Simulation summary

## hexagonal MgB2
HSEsol results
bulk modulus: 156 GPa
measured: bulk modulus 143.9 GPa (ceramic, resonant ultrasound spectroscopy)